{"formula": "ferrite (Fe)", "xc": "DFT-r2SCAN", "elastic constant (C11) [GPa]": 225, "elastic constant (C12) [GPa]": 153, "elastic constant (C44) [GPa]": 99.6, "measured": "C11 233 GPa (single crystal, 293 K), C12 135.4 GPa (single crystal, 300 K), C44 116.5 GPa (single crystal, 298 K, adiabatic)"}
{"formula": "CsGaCl3", "sg": "P-1", "xc": "r2SCAN+rVV10", "energy above hull [meV/atom]": 0.0, "cohesive energy [eV/atom]": 3.36, "density [g/cm³]": 3.30}